Computed values

Ba-Rh compound BaRh2 (Fd-3m)
functional: r2SCAN+SOC
volume: 20.2 Å^3/atom

zinc-blende ZnO, -1% biaxial strain in the (111) plane
functional: DFT-PBEsol
volume: 11.7 Å^3/atom
lab value: unstrained ZnO (P63mc): volume 11.90 Å³/atom (293 K, diffraction)

GaAlSb2 (gallium aluminum antimonide) (C222)
functional: DFT-PBEsol
remark: without LO-TO splitting
highest Γ-point phonon frequency: 257 cm^-1

B1 strontium sulfide, +0.5% uniaxial strain along [001]
functional: DFT-PBEsol
density: 3.726 g cm⁻³
mean NN distance: 2.982 angstrom
shortest Sr nearest-neighbour distance: 2.982 angstrom
longest Sr–X distance (X = first-shell neighbor): 2.999 angstrom
strain averaged over the two transverse directions: -0.066 %
lab value: unstrained SrS (Fm-3m): density 3.643 g/cm³

diamond cubic tin, -0.8% uniaxial strain along [110]
functional: DFT-PBEsol
vL (polycrystal): 3.563 km/s
transverse sound velocity vt of the polycrystalline aggregate: 1.962 km/s
elastic-constant Debye temperature TD: 199.6 K
lab value: unstrained Sn (gray, Fd-3m): Debye temperature 210 K (calorimetric, low-temperature limit); unstrained Sn (phase not stated): longitudinal speed of sound 3.32 km/s (bulk (plate) velocity); unstrained Sn (β-Sn (white), I41/amd): transverse speed of sound 1650 m/s (293 K)

L12 TiPd3
functional: DFT-PBE
mean magnitude of the group velocity on the Fermi surface: 2.399 10⁵ m/s

ScAlN2 (scandium aluminum nitride) (P3m1)
functional: PET-MAD-S 1.6 (machine-learned potential)
volume: 12.4 Å^3/atom

zinc-blende BeSe (F-43m), -1.5% uniaxial strain along [111]
functional: DFT-PBEsol
volume: 16.8 Å^3/atom

indium antimonide-I
functional: r2SCANh
computed energy gap: 0.58 eV
lab value: band gap 0.18 eV (zincblende, 298 K)

Na2LiY3S6 (sodium lithium yttrium sulfide) (C2/m)
functional: DFT (LDA)
hole effective mass (harmonic mean over directions): 0.640 m₀
VRH shear modulus G: 34.66 GPa
VRH-averaged elastic modulus E: 85.77 GPa
maximum zone-centre vibrational frequency of the computational cell: 285.2 cm^-1
excess enthalpy over a mechanical mixture of R-3m NaYS2 and R-3m LiYS2: 8.712 meV atom⁻¹
ν_VRH: 0.237

gamma-magnesium orthosilicate, at 5 GPa
functional: DFT-PBEsol
lowest Γ-point phonon frequency excluding acoustic modes (imaginary reported as negative): 208.6 cm^-1
orientation-averaged phonon thermal conductivity at 300 K: 40.43 W m-1 K-1
mean κ_lat of the monoisotopic crystal at T = 300 K: 41.88 W m-1 K-1
lab value: Mg2SiO4 (forsterite, Pnma) at ambient pressure: thermal conductivity 5.1 W/(m K) (average value)

geikielite (magnesium titanate) (R-3)
functional: DFT-PBEsol
unit-cell parameter a: 5.050 angstrom
c: 13.85 angstrom
density: 3.913 g cm⁻³
mean NN distance: 1.901 angstrom
lab value: a = 5.054, c = 13.898 Å (ilmenite, ceramic, hexagonal setting, X-ray diffraction), density 3.896 g/cm³ (geikielite, rhombohedral, X-ray)